Computed values

- Na2TlPO4 [I-42m]: AM05 (remark: doubtful) harmonic mean of the directional hole effective masses 0.907 m0
- AgInGeSe4 [I-4], uniaxial strain ε = +1% along [001]: r2SCAN lowest Γ-point phonon frequency excluding acoustic modes (imaginary reported as negative) 46.05 cm-1
- PdNiGe2Si2 [R-3m], in the CoNiGe2Si2 lattice: PBEsol electronic density of states near the Fermi level (within about 0.2 eV) 0.323 states/eV per atom
- B2CS [I-42d]: r2SCAN Debye temperature Θ_D from the average sound velocity 1346 K
- Cu2SnSiS4 [I-42m]: PBEsol V/N 19.3 Å³/atom
- BaSr2S3 [Immm]: PBEsol density 3.797 g cm⁻³, mean distance to the closest neighbouring atom 2.912 Å, unit-cell parameter a 4.191 Å, lattice constant b 5.763 Å, length of lattice vector c 14.80 Å, average Sr-site bond length (5 nearest neighbors) 2.879 Å
- Hf2ZrPt3Ni3Zn3 [Imm2]: r2SCAN (remark: doubtful: the cell and its end members may not have kept one structure) formation energy referenced to the F-43m phases of HfPtNiZn and ZrPtNiZn 0.087 meV atom⁻¹
- ZrMoSe3Te [P3m1], +1.5% shear, axes [1-100] and [0001]: r2SCAN+rVV10 mean distance to the closest neighbouring atom 2.650 Å, minimum first-shell distance around Zr 2.669 Å, longest center-to-vertex distance in the Zr coordination polyhedron 2.682 Å
- Pb2HgSSe2 [P3m1]: LDA formation energy -0.25 eV/atom
- Ba2TiMnSe6 [P-3m1], +2.25% biaxial strain in the (0001) plane, other dimensions held: PBEsol (remark: not the ground state) net spin moment 0.28 Bohr magnetons per atom
- MgCdSn2O6 [R3]: PBEsol V/N 11.9 Å³/atom
- SrPtBi2 [Cmmm]: HISS bulk elastic modulus 54 GPa
- BaAuAl6 [P4/mmm]: PET-OMAD-S (machine-learned potential) (remark: without LO-TO splitting) highest phonon wavenumber at q = 0 (without LO–TO splitting) 363 cm-1
- ordered Sr1.5Ca0.5Cu [P4/mmm]: SevenNet-0 (machine-learned potential) V/N 33.3 Å³/atom
- ZnHfO3 [R3c], uniaxial [1-100] strain of +1.5%, laterally clamped: CHGNet 0.3.0 (machine-learned potential) E_strain 2.320 meV atom⁻¹, uniaxial stress (tension positive) 4.093 GPa
- SnCSi6 [Pmm2]: HSE06 formation energy 0.28 eV/atom
- α-Ti2O3: r2SCAN calculated E_g 0.00 eV; vs observed: band gap 0.1 eV (corundum, earlier experiment)
- TiSnSe4 [P222_1]: AM05 (remark: doubtful: it includes the strain energy of another functional's geometry) formation energy -0.55 eV/atom
- Zr3Ti3Te4 [Amm2]: rVV10 (remark: doubtful) electronic density of states near the Fermi level (within about 0.2 eV) 0.667 states/eV per atom
- VZrCrRu [P4mm], in the TaZrCrRu lattice: PBEsol lowest Γ-point phonon frequency excluding acoustic modes (imaginary reported as negative) 98.18 cm-1
- Li2BaSnO4 [I-42m]: SevenNet-l3i5 (machine-learned potential) formation energy -2.02 eV/atom
- RuGeSi [P-62m]: optB88-vdW V/N 15.2 Å³/atom
- Cs2PoBrCl5 [I4mm], +3% biaxial strain in the (100) plane: LDA E_strain 5.504 meV atom⁻¹, mean in-plane stress σ_∥ (positive = tensile) 0.921 GPa
- Pd5AgSe [P4/mmm]: HISS (remark: doubtful) electronic density of states near the Fermi level (within about 0.2 eV) 0.314 states/eV per atom